When WMo2Se6 (#156) (on the lattice of WMo2S6) is calculated with PBE0@PBE, the calculated band gap is 1.6 eV. We ran MS2 on MgGeN2 (#156) (-2.25% biaxial strain in the (0001) plane, other dimensions held) and found that its calculated band gap is 0.6 eV. Experiment gives MgGeN2 (Pna21) a band gap of 4.28 eV (film, optical transmittance). When a sheet of CdCl2 (+3% uniaxial strain in its plane, at right angles to a shortest lattice vector, other dimensions held) is calculated with HSE06, the calculated band gap is 5.2 eV. When Hf2ZrTiS8 (#121) is calculated with HSE06, the calculated band gap is 1.5 eV. We ran LDA on NbAl5 (#182) and found that its calculated band gap is 0.0 eV. When Sc2O2Se (#139) is calculated with PBE0, the calculated band gap is 2.6 eV. When Hf2P3I3 (Pm) (+0.8% biaxial strain in the (001) plane) is calculated with LDA, the calculated band gap is 0.0 eV. When CuAu-ordered Ga0.5In0.5P (#115) is calculated with PBE0, the calculated band gap is 2.5 eV. Measurements on Ga0.5In0.5P (phase not stated) find a band gap of 1.8 eV. When T1-Mo5Si3 (+1% biaxial strain in the (001) plane) is calculated with r²SCAN, the calculated band gap is 0.0 eV. In the lab, unstrained Mo5Si3 (I4/mcm) shows a band gap of 0 eV (metallic, no gap). When Pt2MgCoO4 (#10) is calculated with PBEsol, the calculated band gap is 0.0 eV. When ordered Sc0.5In0.5N (#156) (+1.5% biaxial strain in the (0001) plane) is calculated with GW (G0W0@PBE), the calculated band gap is 2.0 eV. When ScPbPI2 (#187) (on the lattice of YPbPI2) is calculated with HSE06, the calculated band gap is 1.7 eV. When a sheet of ordered Zn0.5Hg0.5Br2 is calculated with WC, the calculated band gap is 2.4 eV. We ran AM05 on ordered W0.5Mo0.5 (#146) and found that its calculated band gap is 0.0 eV. We ran PBE on CaLaAl2O6 (#225) and found that its calculated band gap is 0.0 eV. We ran PBE on CoNi3SiGe3 (#6) (+2.25% shear strain between [100] and [010]) and found that its calculated band gap is 0.0 eV.